Crystal	Space group	Case	Method	Remark	Result	measured
Ga2SeS	-	sheet, two layers, parallel, S over Se	PBEsol+D3	-	binding energy per unit area between the two layers 0.237 J/m^2	-
monoclinic AlAsInSb	Pm	superlattice with a 2 + 2 repeat	PET-OMAD-S+D3(BJ) (machine-learned potential)	-	average volume per atom 27.5 Å³/atom	-
trigonal Re2SSeTe2	P3m1	-	rev-vdW-DF2	-	average volume per atom 21.4 Å³/atom	-
orthorhombic AlFe4Zr	Pmma	superlattice with a 2 + 2 repeat	DFT (PBEsol)	-	average volume per atom 12.9 Å³/atom	-
GaInSSe	-	ultrathin sheet, 2L, parallel, top-layer Se over bottom-layer S	PBE+rVV10L	doubtful	E_vac − E_VBM 6.27 eV	-
orthorhombic Mo2P4TaW	Pmm2	-	SevenNet-l3i5 (machine-learned potential)	-	formation energy from the elements -0.75 eV atom⁻¹	-
rhombohedral HfS8Sn3	R-3m	-	DFT (PBE)	doubtful: it includes the strain energy of another functional's geometry	formation energy from the elements -0.64 eV atom⁻¹	-
orthorhombic CNNbTa	Pmm2	superlattice with a 2 + 2 repeat	r²SCAN+SOC	-	electronic DOS in a window of about ±0.4 eV centered on the Fermi energy 0.505 states/eV per atom	-
CdF2	-	sheet, two layers, parallel, F over Cd	PBE+D3(BJ)	-	avg. NN distance r_NN 2.286 angstrom; center-to-center interlayer distance 3.536 angstrom	-
molybdenum disulfide (MoS2)	-	ultrathin sheet, double layer, interlayer rotation 180°, S at the Mo top site	DFT (LDA)	-	E_vac − E_VBM 5.65 eV	-
ordered InSe0.5S0.5	-	ultrathin sheet, untwisted bilayer, S facing a hollow of the other layer	BLYP+D3(BJ)	-	binding energy per unit area between the two layers 0.585 J/m^2	-
AlGaN2	P3m1	4 + 4 superlattice	PET-MAD-S 1.6 (machine-learned potential)	-	average volume per atom 10.9 Å³/atom	-
molybdenum ditelluride (MoTe2)	-	ultrathin sheet, double layer, 180° relative rotation, Te facing a hollow of the other layer	DFT (LDA)	-	E_vac − E_VBM 5.10 eV	-
HfTiSiGe	Pmmm	1 + 1 superlattice	optB86b-vdW	-	calculated E_gap 0.00 eV	-
monoclinic Cd4S3Se3Zn2	Pc	superlattice with a 2 + 2 repeat	Stillinger-Weber (force field)	-	average volume per atom 24.5 Å³/atom	-
BiSbSnTe4	-	ultrathin sheet, 2L, θ = 0°, Te aligned over a deeper Te atom	HSE06@PBE	-	calculated min. direct gap 0.674 eV	-
tetragonal CuFe2Ni	P4/mmm	-	DFT (PBE)	-	formation energy from the elements 0.04 eV atom⁻¹	-
hexagonal IrPd	P-6m2	superlattice with a 1 + 1 repeat	DFT (PBE)	-	bulk modulus B 254 GPa	-
hexagonal AgAsBa	P6_3/mmc	-	DFT (PBE)	-	average volume per atom 28.9 Å³/atom	volume 27.32 Å³/atom (diffraction)
WSSe	-	sheet, two layers, parallel, S over a hollow	MACE-MPA-0+D3(BJ) (machine-learned potential)	-	binding energy per unit area between the two layers 0.526 J/m^2	-
NbS2	-	sheet	rev-vdW-DF2	-	lattice parameter along the a axis 3.325 angstrom; avg. NN distance r_NN 2.477 angstrom; height difference Δz between the highest and lowest atoms 3.132 angstrom	-
tetragonal ordered Mg0.5Zn0.5O	P-4m2	superlattice with a 2 + 2 repeat	DFT (PBEsol)	-	average volume per atom 11.9 Å³/atom	-
monoclinic Al2As3In2Sb	C2	-	DFT (PBEsol)	-	m_e* 0.04 mₑ	-
CuPt-ordered GaSb0.5As0.5	R3m	-	DFT (PBEsol)	-	formation energy from the elements -0.18 eV atom⁻¹	-